Q: What does GGA-PBEsol give for zircon-type VScO4 in I41/amd (6 GPa)?
A: The volume is 11.2 Å³ per atom.
Measurements on VScO4 (I41/amd) at ambient pressure find a volume of 11.79 Å³/atom (296 K, diffraction).

Q: What does DFT-LDA give for Ca2Zr3O8 in C2/m?
A: The volume is 13.7 Å³ per atom.

Q: What does EAM (force field) give for the Pt-Ag-Ti-Cu compound Pt4AgTiCu4 in Pmmm (10 GPa)?
A: The volume is 13.1 Å³ per atom.

Task: estimate the r2SCAN meta-GGA result for hexagonal ZrO in P-62m (+0.8% uniaxial strain along [1-100]).
Answer: volume 12.9 Å³ per atom
Experiment gives unstrained ZrO (Fm-3m) a volume of 12.33 Å³/atom (diffraction).

Task: estimate the HSE06 hybrid DFT result for ZrRuAl in Cmcm.
Answer: volume 17.0 Å³ per atom

Q: What does rVV10 give for Sn3S4Se2 in C2/m (uniaxially strained by -3% along [010])?
A: The volume is 24.6 Å³ per atom.

Task: estimate the optPBE-vdW result for RhCu in Amm2.
Answer: volume 13.4 Å³ per atom

Q: What does PET-OMAD-S (machine-learned potential) give for calcium rhodium phosphide (Ca2Rh3P) in R-3m?
A: The volume is 16.3 Å³ per atom.

Task: estimate the GGA-PBEsol result for CaRhP in P63/mmc.
Answer: volume 19.1 Å³ per atom

Task: estimate the r2SCAN meta-GGA result for ZnBa2TeO6 in Fm-3m.
Answer: volume 13.5 Å³ per atom

Q: What does r2SCAN meta-GGA give for CsRbLiRhBr6 in P3m1?
A: The volume is 31.2 Å³ per atom.

Task: estimate the r2SCAN-L result for the Ta-Nb-Au compound TaNbAu3 in Cmcm.
Answer: volume 17.7 Å³ per atom

Task: estimate the r2SCAN meta-GGA result for palladium lead fluoride (PdPbF6) in R-3 (remark: doubtful: two programs disagree under PBEsol).
Answer: volume 15.4 Å³ per atom

Q: What does GGA-PBEsol give for the La-In-Ga-Al compound La2In3GaAl4 in Amm2?
A: The volume is 22.7 Å³ per atom.

Q: What does PET-OMAD-S (machine-learned potential) give for Te in P3121?
A: The volume is 31.8 Å³ per atom.
When it is measured, the volume is 33.77 Å³/atom (diffraction).

Q: What does PET-OMAD-S (machine-learned potential) give for tin germanide (SnGe3) in R3m (under biaxial strain of +0.5% in the (0001) plane)?
A: The volume is 25.9 Å³ per atom.